[EAM (force field)] monoclinic AuPd [C2/m, monoclinic] (remark: without LO-TO splitting): highest phonon wavenumber at q = 0 (without LO–TO splitting) = 169 cm-1
[DFT-PBEsol] monoclinic Ti2PbO5 [C2, monoclinic], lattice fixed to that of BaTi2O5 (remark: without LO-TO splitting): highest phonon wavenumber at q = 0 (without LO–TO splitting) = 790 cm-1
[DFT-PBEsol] rhombohedral Ni3RuY2 [R-3m, rhombohedral] (remark: without LO-TO splitting): highest phonon wavenumber at q = 0 (without LO–TO splitting) = 268 cm-1
[DFT (LDA)] trigonal AlGa2InSb4 [P3m1, trigonal] (remark: without LO-TO splitting): highest phonon wavenumber at q = 0 (without LO–TO splitting) = 320 cm-1
[DFT (r2SCAN)] orthorhombic ZnSnSrSb2 [Cmc21, orthorhombic], lattice fixed to that of BaSnZnSb2 (remark: without LO-TO splitting): highest phonon wavenumber at q = 0 (without LO–TO splitting) = 152 cm-1
[HISS] orthorhombic AlNiSc2 [Pmm2, orthorhombic] (remark: without LO-TO splitting): highest phonon wavenumber at q = 0 (without LO–TO splitting) = 383 cm-1
[SOGGA] AlB2-type chromium diboride [P6/mmm, hexagonal], ε_biax = +0.75% in the (11-20) plane (remark: without LO-TO splitting): highest phonon wavenumber at q = 0 (without LO–TO splitting) = 955 cm-1
[DFT-PBEsol] In3Al2AsSb4 [R3m], on the lattice of In3Ga2AsSb4 (remark: without LO-TO splitting): highest phonon wavenumber at q = 0 (without LO–TO splitting) = 345 cm-1
[rVV10] monoclinic Nb3HfS8 [C2/m, monoclinic] (remark: without LO-TO splitting): highest phonon wavenumber at q = 0 (without LO–TO splitting) = 358 cm-1
[DFT (r2SCAN)] trigonal In4P3As [P3m1, trigonal], uniaxially strained by +2.4% along [0001], zero transverse strain (remark: without LO-TO splitting): highest phonon wavenumber at q = 0 (without LO–TO splitting) = 319 cm-1
[DFT (r2SCAN)] trigonal Y3As2Bi [P-3m1, trigonal], ε_biax = +0.8% in the (0001) plane (remark: without LO-TO splitting): highest phonon wavenumber at q = 0 (without LO–TO splitting) = 200 cm-1
[DFT-PBEsol] rhombohedral YCaS2 [R-3m, rhombohedral] (remark: without LO-TO splitting): highest phonon wavenumber at q = 0 (without LO–TO splitting) = 291 cm-1
[DFT-PBEsol] orthorhombic Al4P2AsSb [Pmm2, orthorhombic], under 1.5 GPa pressure (remark: without LO-TO splitting): highest phonon wavenumber at q = 0 (without LO–TO splitting) = 411 cm-1
[DFT-PBEsol] t-lanthanum niobate, uniaxial strain ∥ [001]: +1.5% (remark: without LO-TO splitting): highest phonon wavenumber at q = 0 (without LO–TO splitting) = 793 cm-1; vs expt.: unstrained LaNbO4 (monoclinic fergusonite, C2/c): highest zone-centre phonon 803.4 cm⁻¹ (powder, 300 K, Raman spectroscopy)
[hybrid DFT (HSE06)] Sr2CaRuSe6 [I4/m] (remark: without LO-TO splitting): highest phonon wavenumber at q = 0 (without LO–TO splitting) = 270 cm-1
[MACE-MPA-0 (machine-learned potential)] rhombohedral YInTe2 [R3m, rhombohedral], lattice fixed to that of InBiTe2 (remark: without LO-TO splitting): highest phonon wavenumber at q = 0 (without LO–TO splitting) = 161 cm-1
[DFT (r2SCAN)] K2HgSnSe4 [I-42m] (remark: without LO-TO splitting): highest phonon wavenumber at q = 0 (without LO–TO splitting) = 238 cm-1
[PET-OMat-S (machine-learned potential)] L10 CuAu, uniaxially strained by +2% along [110], zero transverse strain (remark: without LO-TO splitting): highest phonon wavenumber at q = 0 (without LO–TO splitting) = 178 cm-1
[hybrid DFT (HSE06)] orthorhombic GaLi2 [Cmcm, orthorhombic] (remark: without LO-TO splitting): highest phonon wavenumber at q = 0 (without LO–TO splitting) = 413 cm-1
[DFT (r2SCAN)] triclinic SnAgF6 [P-1, triclinic] (remark: without LO-TO splitting): highest phonon wavenumber at q = 0 (without LO–TO splitting) = 598 cm-1
[DFT-PBEsol] ZrIrNiSi2 [I-4m2], on the lattice of ZrCoNiSi2 (remark: without LO-TO splitting): highest phonon wavenumber at q = 0 (without LO–TO splitting) = 644 cm-1
[r²SCAN+D4] tetragonal Zn2CdCa2Te5 [I-4m2, tetragonal] (remark: without LO-TO splitting): highest phonon wavenumber at q = 0 (without LO–TO splitting) = 248 cm-1
[PET-MAD-S 1.6 (machine-learned potential)] monoclinic TaLaBa2O6 [C2/m, monoclinic] (remark: without LO-TO splitting): highest phonon wavenumber at q = 0 (without LO–TO splitting) = 767 cm-1
[DFT-PBEsol] ScGaO3 [R32] (remark: without LO-TO splitting): highest phonon wavenumber at q = 0 (without LO–TO splitting) = 646 cm-1
[DFT (r2SCAN)] cubic CuCo2Nb [Fm-3m, cubic] (remark: without LO-TO splitting): highest phonon wavenumber at q = 0 (without LO–TO splitting) = 251 cm-1
[hybrid DFT (HSE06)] tetragonal Au3Nb [P4/mmm, tetragonal] (remark: without LO-TO splitting): highest phonon wavenumber at q = 0 (without LO–TO splitting) = 199 cm-1
[r²SCAN+D3(BJ)] AlInO2Cl2 [Pmm2] (remark: without LO-TO splitting): highest phonon wavenumber at q = 0 (without LO–TO splitting) = 744 cm-1
[PET-MAD-S 1.6 (machine-learned potential)] rhombohedral InHgPTe [R3m, rhombohedral] (remark: without LO-TO splitting): highest phonon wavenumber at q = 0 (without LO–TO splitting) = 297 cm-1
[DFT-PBEsol] CsC2O2 [C2/m] (remark: without LO-TO splitting): highest phonon wavenumber at q = 0 (without LO–TO splitting) = 1774 cm-1
[rev-vdW-DF2] SrCaI4 [P2/m], -2% biaxial strain in the (100) plane (remark: without LO-TO splitting): highest phonon wavenumber at q = 0 (without LO–TO splitting) = 197 cm-1
[EAM (force field)] monoclinic AuAgNi2 [P2/m, monoclinic] (remark: without LO-TO splitting): highest phonon wavenumber at q = 0 (without LO–TO splitting) = 231 cm-1
[PET-OMAD-S (machine-learned potential)] tetragonal AlRu3Ta4 [P4/mmm, tetragonal] (remark: without LO-TO splitting): highest phonon wavenumber at q = 0 (without LO–TO splitting) = 290 cm-1